Nb3CrC2N2 (Cm) by PET-OMat-S (machine-learned potential) (remark: without LO-TO splitting) => highest zone-center phonon frequency 670 cm⁻¹
Pb2CGe (Pmn21) by MACE-MPA-0 (machine-learned potential) (remark: without LO-TO splitting) => highest zone-center phonon frequency 398 cm⁻¹
CdHfSi2O7 (C2) by MACE-MPA-0 (machine-learned potential) (remark: without LO-TO splitting) => highest zone-center phonon frequency 1002 cm⁻¹
HfTi4C2N3 (Imm2) by PET-OMat-S (machine-learned potential) (remark: without LO-TO splitting) => highest zone-center phonon frequency 663 cm⁻¹
ordered Hg0.5Zn0.5SnO3 (R3) by SevenNet-0 (machine-learned potential) (remark: without LO-TO splitting) => highest zone-center phonon frequency 564 cm⁻¹
W2S3Se (P3m1) by PBE+D3(BJ) (remark: without LO-TO splitting) => highest zone-center phonon frequency 430 cm⁻¹
low cristobalite (silicon dioxide), at a pressure of 8 GPa by PBEsol (remark: without LO-TO splitting) => highest zone-center phonon frequency 1128 cm⁻¹ [expt.: SiO2 (P41212) at ambient pressure: highest zone-centre phonon = 1196 cm⁻¹ (powder, infrared spectroscopy)]
WS2 (tungsten disulphide) (P63/mmc), uniaxial [1-100] strain of +4.5%, laterally clamped by PBE+D3(BJ) (remark: without LO-TO splitting) => highest zone-center phonon frequency 427 cm⁻¹ [expt.: WS2 (P63/mmc): highest zone-centre phonon = 438 cm⁻¹ (at 300 K, by infrared reflectance, on a pressed pellet)]
zinc blende boron nitride by PBE (remark: without LO-TO splitting) => highest zone-center phonon frequency 1026 cm⁻¹ [expt.: highest zone-centre phonon = 1056 cm⁻¹ (zinc blende (cubic), Raman scattering)]
KO3Br (R3m) by PBE (remark: without LO-TO splitting) => highest zone-center phonon frequency 759 cm⁻¹
Pb3CGe2 (P3m1) by PET-OMat-S (machine-learned potential) (remark: without LO-TO splitting) => highest zone-center phonon frequency 415 cm⁻¹
WSeTe, 2D form, both in-plane lattice constants changed by +4.8% by PBEsol (remark: without LO-TO splitting) => highest zone-center phonon frequency 268 cm⁻¹
CdInGaO4 (R3m) by PBEsol (remark: without LO-TO splitting) => highest zone-center phonon frequency 603 cm⁻¹
BaSn3 (Pm-3m) by r2SCAN (remark: without LO-TO splitting) => highest zone-center phonon frequency 133 cm⁻¹
Mg2SbI (R3m) by PBE+D3(BJ) (remark: without LO-TO splitting) => highest zone-center phonon frequency 301 cm⁻¹
TaZrC2 (R-3m), on the lattice of TaNbC2 by PBEsol (remark: without LO-TO splitting) => highest zone-center phonon frequency 754 cm⁻¹
MgZn2S2Se (P3m1) by PET-MAD-S 1.6 (machine-learned potential) (remark: without LO-TO splitting) => highest zone-center phonon frequency 360 cm⁻¹
InGa3Se3S (P3m1) by SevenNet-l3i5+D3(BJ) (machine-learned potential) (remark: without LO-TO splitting) => highest zone-center phonon frequency 296 cm⁻¹
InBAl2Sb4 (Pm) by LDA (remark: doubtful; without LO-TO splitting) => highest zone-center phonon frequency 522 cm⁻¹
cubic gallium(III) arsenide, uniaxial [111] strain of -4.5%, laterally clamped by revPBE (remark: without LO-TO splitting) => highest zone-center phonon frequency 273 cm⁻¹ [expt.: unstrained GaAs (F-43m): highest zone-centre phonon = 269 cm⁻¹ (far-infrared ellipsometry)]
La2PN (P4/mmm) by MACE-MPA-0 (machine-learned potential) (remark: without LO-TO splitting) => highest zone-center phonon frequency 245 cm⁻¹
PdAs2 (palladium diarsenide) (C2/c) by LDA (remark: without LO-TO splitting) => highest zone-center phonon frequency 276 cm⁻¹
SrZrC4 (C2/m) by PBE (remark: without LO-TO splitting) => highest zone-center phonon frequency 1613 cm⁻¹
In5BN6 (P31m) by GFN1-xTB (tight binding) (remark: without LO-TO splitting) => highest zone-center phonon frequency 739 cm⁻¹